Computed values

RbCuHfSe₂S in Cmcm / r²SCAN (remark: without LO-TO splitting) / top zone-centre optical mode 318 1/cm
petedunnite (CaZnSi2O6) in C2/c, holes / r²SCAN with spin–orbit coupling / thermoelectric power (TEP) at 900 K with doping of 1e+18 per cubic centimetre 851 uV/K / thermoelectric power (TEP) at 900 K with doping of 1e+19 per cubic centimetre 653 uV/K / thermoelectric power (TEP) at 900 K with doping of 1e+20 per cubic centimetre 455 uV/K / thermoelectric power (TEP) at 900 K with doping of 1e+21 per cubic centimetre 260 uV/K
monoclinic lead selenate / r²SCAN / mean vibrational wavenumber of the Pb sublattice 66 1/cm / mean vibrational wavenumber of the Se sublattice 328 1/cm / mean vibrational wavenumber of the O sublattice 417 1/cm
GeVO₄ in Cmmm, T = 300 K / r²SCAN+U / median free path ℓ of the phonons that carry heat 37 nm / median group speed of heat-conducting phonon modes 4.8 km s⁻¹ / median heat-carrier lifetime 7.1 ps
zinc manganese oxide (Zn₃Mn₉O₁₆) in P-4m2, T = 300 K / r²SCAN+U / 50% quantile of the κ_L-weighted phonon frequency distribution for a 100 nm grain size 92 1/cm / 90% quantile of the κ_L-weighted phonon frequency distribution for a 100 nm grain size 312 1/cm
PbS (lead sulfide) in Pm-3m / r²SCAN / bulk modulus (K) 63 GPa; vs expt.: PbS (Fm-3m): bulk modulus 58.6 GPa (295 K, Voigt-Reuss-Hill average of measured elastic constants)
KAs₄O₆Br in P6/mmm, n-type carriers / r²SCAN with spin–orbit coupling / thermoelectric power (TEP) at 900 K with doping of 1e+18 per cubic centimetre -759 uV/K / thermoelectric power (TEP) at 900 K with doping of 1e+19 per cubic centimetre -561 uV/K / thermoelectric power (TEP) at 900 K with doping of 1e+20 per cubic centimetre -364 uV/K / thermoelectric power (TEP) at 900 K with doping of 1e+21 per cubic centimetre -176 uV/K
ordered Ga₀.₂₅Al₀.₇₅N in Cm / r²SCAN / Froehlich coupling parameter of the electron polaron 0.648 / conduction-band polaron binding energy 70 meV / electron effective mass including polaronic renormalisation 0.32 m_e / hole Fröhlich coupling constant 1.63 / stabilisation energy of the hole polaron 177 meV / hole-polaron mass m_pol 2.3 m_e